Computed values

At the DFT-r2SCAN level, V (Im-3m) (at 6 GPa) shows an average volume per atom of 12.9 Å³/atom. In the lab, V (Im-3m) at ambient pressure shows a volume of 13.89 Å³/atom (diffraction).
At the DFT-PBE level, hexagonal Ir₄GeSi (P6̄m2, #187) shows an average volume per atom of 14.3 Å³/atom.
At the GFN1-xTB (tight binding) level, orthorhombic Ru₁₁Rh (Amm2, #38) shows an average volume per atom of 14.1 Å³/atom.
According to PBE+U, monoclinic Ca₂FeB₂O₆ (P2₁/c, #14) has an average volume per atom of 12.0 Å³/atom.
At the DFT-PBE level, Ta2O5 (Cmmm) (-1% biaxial strain in the (100) plane) shows an average volume per atom of 14.0 Å³/atom. When unstrained Ta2O5 (Pmmm) is measured, the volume is 12.73 Å³/atom (diffraction).
At the PET-OMat-S (machine-learned potential) level, orthorhombic ZnCdB₄H₁₆ (Cmm2, #35) shows an average volume per atom of 9.1 Å³/atom.
At the SevenNet-0+D3(BJ) (machine-learned potential) level, monoclinic In₄S₃Se₃ (P2/m, #10) (+1.5% (001) biaxial strain) shows an average volume per atom of 24.4 Å³/atom.
According to MACE-MPA-0+D3(BJ) (machine-learned potential), InGa2AlO6 (Cm) has an average volume per atom of 11.2 Å³/atom.
According to DFT-PBE, ZrTiGe2Si2 (C2) has an average volume per atom of 16.4 Å³/atom.
At the DFT (LDA) level, tetragonal Mn₆ZnGeC₂ (P4/mmm, #123) shows an average volume per atom of 10.3 Å³/atom.
At the PET-OMat-S (machine-learned potential) level, cubic HfPdAl (F4̄3m, #216) shows an average volume per atom of 19.8 Å³/atom.
According to DFT-r2SCAN, Sn9Si7 (Cm) has an average volume per atom of 28.1 Å³/atom.
At the DFT-PBEsol level, orthorhombic Pb₂HfTiO₆ (Pmm2, #25) shows an average volume per atom of 13.4 Å³/atom.
According to DFT-PBEsol, trigonal Au₄Co₅Sn₃ (P3m1, #156) has an average volume per atom of 15.5 Å³/atom.
At the MACE-MPA-0 (machine-learned potential) level, CaAgO2 (Cmme) (+1.2% uniaxial strain along [001]) shows an average volume per atom of 13.9 Å³/atom.
According to DFT-r2SCAN, cubic TiGa₃ (Pm3̄m, #221) has an average volume per atom of 15.4 Å³/atom. In the lab, TiGa3 (I4/mmm) shows a volume of 15.75 Å³/atom (diffraction).
At the DFT-PBE level, B2 TiCo (Pm3̄m, #221) (-1.5% [111] uniaxial strain) (remark: doubtful) shows an average volume per atom of 13.0 Å³/atom.
At the PBE+U level, orthorhombic CsBaVF₇ (Cmcm, #63) shows an average volume per atom of 19.5 Å³/atom.
At the r2SCAN+D4 level, orthorhombic copper metasilicate (Pmn2₁, #31) (1.5 GPa) shows an average volume per atom of 11.4 Å³/atom. When CuSiO3 (R-3) at ambient pressure is measured, the volume is 15.50 Å³/atom (diffraction).
According to PBE+D3(BJ), W2Mo2SSe7 (Cm) (+0.75% biaxial strain in the (100) plane) has an average volume per atom of 19.7 Å³/atom.
According to DFT-r2SCAN, trigonal HfTaAlC (P3̄m1, #164) (P3̄m1-ordered, unlike-pair fraction 0%) has an average volume per atom of 15.3 Å³/atom.
According to DFT (LDA), CoPdGe2 (Pmn21) (+3% uniaxial strain along [100]) has an average volume per atom of 14.1 Å³/atom.
At the PET-OMat-S (machine-learned potential) level, rhombohedral Nd₂Li₃Ag (R3̄m, #166) (+3% [0001] uniaxial strain) shows an average volume per atom of 23.5 Å³/atom.
At the PET-OMat-S (machine-learned potential) level, monoclinic CoRu₃Si₄ (Pm, #6) (8 GPa) shows an average volume per atom of 12.7 Å³/atom.
According to DFT-PBE, rhombohedral PbSi₄C₅ (R3m, #160) has an average volume per atom of 12.0 Å³/atom.
At the PET-OMat-S (machine-learned potential) level, MnFePtNi9 (Amm2) shows an average volume per atom of 11.5 Å³/atom.
At the DFT (LDA) level, monoclinic Mg₂CdZn₅O₈ (Cm, #8) shows an average volume per atom of 11.9 Å³/atom.
According to DFT-PBEsol, GeTi3O8 (P312) (-3% uniaxial strain along [0001]) has an average volume per atom of 22.9 Å³/atom.
According to DFT-PBEsol, defect pyrochlore CsW₂O₆ (-2% (001) biaxial strain) has an average volume per atom of 14.9 Å³/atom.
According to WC, CoNi3Si8 (Cmmm) (+1% biaxial strain in the (001) plane) has an average volume per atom of 13.1 Å³/atom.
According to PET-MAD-S 1.6 (machine-learned potential), monoclinic W₃Re (P2/m, #10) (+1% (001) biaxial strain) has an average volume per atom of 15.8 Å³/atom.
According to MACE-MPA-0 (machine-learned potential), monoclinic HfTi₂NbN₄ (P2/m, #10) (12 GPa) has an average volume per atom of 10.0 Å³/atom.